compound  symmetry  case  functional  result  expt.
BN  F-43m  -  GW (G0W0 from PBE)  calculated E_g (direct) 10.99 eV  BN (hexagonal (h-BN), P63/mmc): smallest direct gap 6.45 eV (film, doped, 300 K, photocurrent excitation spectroscopy)
fcc titanium  -  -  PBE  density ρ 4.603 g cm⁻³; mean NN distance 2.901 Å; length of lattice vector a 4.103 Å; average nearest-neighbor distance at the 12-coordinate Ti site 2.901 Å  Ti (fcc, Fm-3m): a = 4.116 Å (film, nanostructure, nanocrystalline, ECR plasma sputtered on NaCl, X-ray and electron diffraction); Ti (hex, P63/mmc): density 4.51 g/cm³
IrRh2Al3  C2/m  -2.4% biaxial strain in the (001) plane  PBEsol  average in-plane stress (tensile positive) -11.81 GPa  -
LaB2C2  P4/mbm  +2% biaxial strain in the (001) plane  PBEsol  density of states within about 0.2 eV of the Fermi energy 0.215 states/eV per atom  -